{"formula": "olivine magnesium orthosilicate", "case": "P = 5 GPa", "xc": "DFT (r2SCAN)", "longest Mg bond length in the first coordination shell [Å]": 2.171, "(V − V0)/V0 [%]": -3.437}
{"formula": "ordered Ge₀.₂Si₀.₈C", "sg": "P3m1, no. 156", "xc": "DFT (PBE)", "directionally averaged hole effective mass (harmonic mean) [m₀]": 0.559, "GH [GPa]": 176.5, "Hill Young's modulus EH [GPa]": 411.3, "C11 [GPa]": 468.0, "C12 [GPa]": 95.59}
{"formula": "ordered Sn₀.₂Ge₀.₄Si₀.₄", "sg": "R3m, no. 160", "case": "P = 1 GPa", "xc": "DFT (PBEsol)", "theoretical band gap [eV]": 0.00}
{"formula": "Zr3Ta3Al2C4", "sg": "P3m1", "xc": "DFT (r2SCAN)", "near-Fermi-level density of states (DOS, window half-width ≈ 0.4 eV) [states/eV per atom]": 0.310}
{"formula": "Be₃ZnO₃S", "sg": "Pm, no. 6", "xc": "DFT (PBE)", "remark": "doubtful: it includes the strain energy of another functional's geometry", "ΔHf [eV/atom]": -1.82}
{"formula": "Ni₆InAs", "sg": "P4/mmm, no. 123", "case": "(100) plane strained biaxially by +1.2%", "xc": "WC", "remark": "doubtful", "near-Fermi-level density of states (DOS, window half-width ≈ 0.2 eV) [states/eV per atom]": 0.594}
{"formula": "AlGaO₃", "sg": "R3c, no. 161", "case": "(112̄0) plane strained biaxially by -2%", "measured": "AlGaO3 (alloy, R-3c): band gap = 6.45 eV (film, XPS energy-loss onset)", "xc": "PBE+D3", "theoretical band gap [eV]": 3.76}
{"formula": "Na2Ca2AsSb", "sg": "P4mm", "xc": "DFT (PBEsol)", "remark": "doubtful", "electron effective mass [m₀]": 0.49}
{"formula": "In₆GaTe₆Se", "sg": "R3m, no. 160", "xc": "PET-MAD-S 1.6 (machine-learned potential)", "ΔHf [eV/atom]": -0.39}
{"formula": "Ru₃HgC", "sg": "Pm3̄m, no. 221", "case": "-3% [110] uniaxial strain, lateral dimensions fixed", "xc": "rev-vdW-DF2", "remark": "doubtful", "largest local spin magnetic moment μ_spin [Bohr magnetons]": 0.000}
{"formula": "CuSbBr₄", "sg": "P2/m, no. 10", "case": "P = 1 GPa", "xc": "hybrid DFT (HSE06)", "theoretical smallest valence-to-conduction band gap at the same k-point [eV]": 2.002}
{"formula": "ordered W₀.₂₅Mo₀.₇₅S₂", "sg": "Pmm2, no. 25", "xc": "GFN1-xTB (tight binding)", "remark": "doubtful: it relaxed to a cell whose proportions differ from the given one's by over 8%", "directionally averaged hole effective mass (harmonic mean) [m₀]": 0.943, "GH [GPa]": 27.92, "Hill Young's modulus EH [GPa]": 71.80, "isotropic Poisson ratio (VRH)": 0.286}